{"compound": "Ge3S2Se2Te2", "space_group": "C2/m", "method": "rev-vdW-DF2", "calculated bandgap energy [eV]": 0.00}
{"compound": "rutile niobium dioxide", "method": "PBEsol", "density of electronic states g(E) within roughly 0.2 eV on either side of the Fermi level [states/eV per atom]": 0.507, "GH [GPa]": 97.38, "VRH-averaged elastic modulus E [GPa]": 259.1, "C11 [GPa]": 337.9, "C12 [GPa]": 256.1, "C13 [GPa]": 187.9, "measured": "NbO2 (tetragonal, I41/a): shear modulus = 97.19 GPa (296 K, Hill average from single-crystal constants, ultrasonic pulse)"}
{"compound": "Ge2SiC", "space_group": "#115", "method": "GFN1-xTB (tight binding)", "density of electronic states g(E) within roughly 0.2 eV on either side of the Fermi level [states/eV per atom]": 0.088}
{"compound": "FeNi", "space_group": "#99", "system": "started as Cmm2", "method": "optB88-vdW", "net magnetic moment μ [μB/atom]": 1.56, "measured": "Fe0.5Ni0.5 (alloy, Fm-3m): saturation moment per atom = 1.69 μB (experimental value quoted from Swartzendruber et al.)"}
{"compound": "zinc-blende boron phosphide", "method": "PBEsol", "reciprocal of the direction-averaged inverse hole effective mass [m_0]": 0.277}
{"compound": "CaZn2Sb2", "space_group": "I4/mmm", "system": "at 4 GPa", "method": "revPBE", "density of electronic states g(E) within roughly 0.2 eV on either side of the Fermi level [states/eV per atom]": 0.300}
{"compound": "In2NSb", "space_group": "#31", "method": "rSCAN", "remark": "doubtful", "density of electronic states g(E) within roughly 0.2 eV on either side of the Fermi level [states/eV per atom]": 0.243}
{"compound": "FeVSb", "space_group": "#216", "system": "on the lattice of NbFeSb", "method": "PBE+U", "remark": "doubtful", "GH [GPa]": 42.35, "VRH-averaged elastic modulus E [GPa]": 113.1, "C11 [GPa]": 164.2, "C12 [GPa]": 90.21, "C44 [GPa]": 46.35, "largest on-site spin moment [μB]": 2.730}
{"compound": "GaAgSSe", "space_group": "#6", "system": "-2.25% biaxial strain in the (010) plane, other dimensions held", "method": "PBE+D3(BJ)", "shortest center-to-vertex distance in the Ag coordination polyhedron [angstrom]": 2.472}
{"compound": "AlGa2In3N6", "space_group": "#156", "method": "PET-OMat-S (machine-learned potential)", "C44 [GPa]": 63.26}
{"compound": "EuPbS2", "space_group": "R-3m", "method": "PBEsol+U", "largest on-site spin moment [μB]": 6.848}
{"compound": "InGaAlAs3", "space_group": "P3m1", "system": "-3% biaxial strain in the (0001) plane", "method": "B3LYP", "calculated direct band gap [eV]": 1.018}
{"compound": "NiCoPd", "space_group": "#107", "method": "PBEsol", "D_calc [g/cc]": 10.31, "average nearest-neighbour interatomic distance [angstrom]": 2.440, "lattice constant a [angstrom]": 2.959, "c lattice constant [angstrom]": 8.242, "average Pd-site bond length (14 nearest neighbors) [angstrom]": 2.690}
{"compound": "CdFeO2", "space_group": "Pmmm", "method": "PBE", "enthalpy of formation [eV atom⁻¹]": -0.76}
{"compound": "Mn", "space_group": "Fm-3m", "system": "at 2 GPa", "method": "LDA", "remark": "doubtful", "calculated bandgap energy [eV]": 0.00, "measured": "Mn (β, P4132) at ambient pressure: band gap = 0 eV (metallic, no gap)"}
{"compound": "BiSbSe2Te", "system": "sheet", "method": "HSE06", "conduction band minimum below the vacuum level [eV]": 4.59}
{"compound": "Cd3Se3O10", "space_group": "P21", "method": "PBEsol", "shortest center-to-vertex distance in the O coordination polyhedron [angstrom]": 1.655, "longest center-to-vertex distance in the O coordination polyhedron [angstrom]": 1.760}
{"compound": "ordered MoS0.75Te1.25", "space_group": "#8", "system": "-2.25% uniaxial strain along [100]", "method": "r2SCAN+rVV10", "volume [A^3/atom]": 22.3}
{"compound": "gallium telluride", "system": "free-standing 2D crystal, +2% uniaxial strain in its plane, at right angles to a shortest lattice vector", "method": "PET-MAD-S 1.6+D3(BJ) (machine-learned potential)", "remark": "without LO-TO splitting", "top zone-centre optical mode [cm-1]": 290}
{"compound": "ordered Si1.5Ge0.5C", "space_group": "#119", "method": "revPBE", "density of electronic states g(E) within roughly 0.2 eV on either side of the Fermi level [states/eV per atom]": 0.204}
{"compound": "Sn2GeC", "space_group": "#6", "method": "PBE", "enthalpy of formation [eV atom⁻¹]": 0.49}
{"compound": "ordered Ba0.5Ca0.5Ga2", "space_group": "#47", "method": "PBE", "enthalpy of formation [eV atom⁻¹]": -0.47}
{"compound": "AuPdTi2", "space_group": "#25", "system": "+1.5% uniaxial strain along [001]", "method": "LAK", "density of electronic states g(E) within roughly 0.2 eV on either side of the Fermi level [states/eV per atom]": 0.989, "mean carrier speed at the Fermi energy [10⁵ m/s]": 2.848, "E_strained − E_unstrained [meV per atom]": 2.050, "stress along the uniaxial loading direction (positive for tension) [GPa]": 2.412}
{"compound": "Zn2MgO3", "space_group": "#186", "method": "PBEsol", "volume [A^3/atom]": 11.9}
{"compound": "ZrMnO3", "space_group": "#148", "method": "r2SCAN", "net magnetic moment μ [μB/atom]": 0.00}
{"compound": "niobium pentoxide", "space_group": "#139", "method": "PBE", "calculated direct band gap [eV]": 0.905, "measured": "Nb2O5 (orthorhombic, Pbam): band gap = 3.5 eV"}
{"compound": "gadolinium cuprate", "space_group": "#139", "system": "-1.5% uniaxial strain along [001]", "method": "PBEsol", "remark": "doubtful", "density of electronic states g(E) within roughly 0.2 eV on either side of the Fermi level [states/eV per atom]": 0.119, "spin polarization near the Fermi level [%]": 13.39}
{"compound": "NaCs2SbCl6", "space_group": "#123", "system": "P4/mmm order with 33% unlike pairs", "method": "HSEsol", "calculated bandgap energy [eV]": 1.07}
{"compound": "Hf4TaC5", "space_group": "R-3m", "system": "-1% biaxial strain in the (10-10) plane", "method": "PBEsol", "c lattice constant [angstrom]": 39.22, "D_calc [g/cc]": 13.49, "average nearest-neighbour interatomic distance [angstrom]": 2.257, "shortest center-to-vertex distance in the Hf coordination polyhedron [angstrom]": 2.264, "longest center-to-vertex distance in the Hf coordination polyhedron [angstrom]": 2.308, "strain perpendicular to the (10-10) plane [%]": 0.522}
{"compound": "ordered Hf0.5Zr0.5N", "space_group": "#187", "system": "+0.8% biaxial strain in the (0001) plane", "method": "LDA", "volume [A^3/atom]": 11.5}
{"compound": "HfWC2", "space_group": "R-3m", "system": "+2% uniaxial strain along [1-100]", "method": "LDA", "density of electronic states g(E) within roughly 0.2 eV on either side of the Fermi level [states/eV per atom]": 0.293, "mean carrier speed at the Fermi energy [10⁵ m/s]": 5.860}
{"compound": "TiSnBa2O6", "space_group": "#38", "method": "LAK", "remark": "doubtful: it includes the strain energy of another functional's geometry", "enthalpy of formation [eV atom⁻¹]": -2.97}